{"compound": "ScGaO3", "space_group": "R32", "method": "revPBE", "electron effective mass [m_e]": 0.41}
{"compound": "monoclinic Al8Se5S3", "space_group": "Pm", "system": "+0.8% (001) biaxial strain", "method": "PBE+D3", "remark": "doubtful", "electron effective mass [m_e]": 0.48}
{"compound": "monoclinic TaNSe", "space_group": "C2/m", "method": "PBEsol", "remark": "doubtful: the gap is so narrow that the bands may be inverted", "electron effective mass [m_e]": 0.61}
{"compound": "trigonal WMoSSe3", "space_group": "P3m1", "method": "LDA", "electron effective mass [m_e]": 0.53}
{"compound": "orthorhombic Si2As2O", "space_group": "Cmc2_1", "method": "PBEsol+D3", "electron effective mass [m_e]": 0.43}
{"compound": "InSnBr3", "space_group": "Pnma", "method": "PBEsol", "electron effective mass [m_e]": 0.32}
{"compound": "trigonal GeSi3O8", "space_group": "P3", "method": "revPBE", "electron effective mass [m_e]": 0.64}
{"compound": "Zn2HfSiO6", "space_group": "R3", "method": "PBEsol", "electron effective mass [m_e]": 0.36}
{"compound": "BeZn3S4", "space_group": "P3m1", "system": "+1% biaxial strain in the (11-20) plane", "method": "r2SCAN", "electron effective mass [m_e]": 0.23}
{"compound": "monoclinic Rb6ClBr5", "space_group": "C2/m", "system": "-1% (100) biaxial strain", "method": "r2SCAN", "electron effective mass [m_e]": 0.34}
{"compound": "HfSn3S8", "system": "nanosheet", "method": "LDA", "electron effective mass [m_e]": 0.33}
{"compound": "trigonal MgZn3O4", "space_group": "P3m1", "system": "(0001) biaxial strain, ε∥ = +3%, ε⊥ = 0", "method": "PBE+D4", "electron effective mass [m_e]": 0.18}
{"compound": "ZrPtS2Se2", "system": "nanosheet, isotropic in-plane strain of +0.75%", "method": "PBEsol", "electron effective mass [m_e]": 0.41}
{"compound": "monoclinic InGa3Al2N6", "space_group": "Cm", "system": "+0.75% (001) biaxial strain", "method": "PBE", "electron effective mass [m_e]": 0.18}
{"compound": "trigonal CaZn2P2", "space_group": "P-3m1", "method": "PBEsol", "electron effective mass [m_e]": 0.32}
{"compound": "orthorhombic Ba3HfTi2O9", "space_group": "Cmm2", "method": "rVV10", "electron effective mass [m_e]": 0.71}
{"compound": "cubic SrTiO3", "space_group": "Pm-3m", "system": "pressure: 7.5 GPa", "method": "WC", "electron effective mass [m_e]": 0.54, "experiment": "SrTiO3 (Pm-3m): electron mass 1.5 mₑ (a cyclotron mass, at a low temperature, by quantum oscillations, on electron-doped single crystals)"}
{"compound": "trigonal Se", "space_group": "P3_121", "system": "+2% uniaxial deformation along [11-20]", "method": "LDA", "electron effective mass [m_e]": 0.07}
{"compound": "trigonal GaAl2N3", "space_group": "P3m1", "method": "PBEsol", "remark": "doubtful", "electron effective mass [m_e]": 0.25}
{"compound": "tetragonal YSi2NbO8", "space_group": "I-4", "method": "PBEsol", "remark": "doubtful: the k-points may have missed a band edge, or a crossing of bands", "electron effective mass [m_e]": 5.16}
{"compound": "monoclinic Cd5PbS6", "space_group": "Cm", "method": "PBE+D3", "electron effective mass [m_e]": 0.31}
{"compound": "rhombohedral InGa2AlO6", "space_group": "R3", "method": "PBE", "electron effective mass [m_e]": 0.24}
{"compound": "pyrochlore Y2Mn2O7", "system": "(110) biaxial strain, ε∥ = +2%, ε⊥ = 0", "method": "PBEsol", "remark": "doubtful", "electron effective mass [m_e]": 1.08}
{"compound": "monoclinic GeSi2N4", "space_group": "P2_1/m", "method": "PBEsol", "electron effective mass [m_e]": 0.43}
{"compound": "Ba2ZrTiO6", "space_group": "P4/mmm", "system": "-3% biaxial strain in the (001) plane", "method": "PBEsol", "remark": "doubtful", "electron effective mass [m_e]": 0.62}
{"compound": "monoclinic K2BiSbTe4", "space_group": "C2/m", "method": "PBEsol", "electron effective mass [m_e]": 0.14}
{"compound": "33R-SiC", "space_group": "R3m", "system": "+1.6% strain along [0001], no Poisson relaxation", "method": "PBEsol", "electron effective mass [m_e]": 0.50, "experiment": "unstrained SiC (α, P63mc): electron mass 0.6 m_e (averaged effective mass)"}
{"compound": "γ-Mg2SiO4", "method": "PBEsol", "electron effective mass [m_e]": 0.38}
{"compound": "rhombohedral InGa3P4", "space_group": "R3m", "system": "+0.8% (11-20) biaxial strain", "method": "r2SCAN+rVV10", "electron effective mass [m_e]": 0.14}
{"compound": "Zn2SeTe", "space_group": "P3m1", "method": "revTPSS", "electron effective mass [m_e]": 0.12}
{"compound": "hexagonal BN", "system": "(0001) biaxial strain, ε∥ = +2.4%, ε⊥ = 0", "method": "r2SCAN", "electron effective mass [m_e]": 0.54}
{"compound": "ScTaO4", "space_group": "P-4m2", "method": "LDA (VWN)", "remark": "doubtful", "electron effective mass [m_e]": 0.66}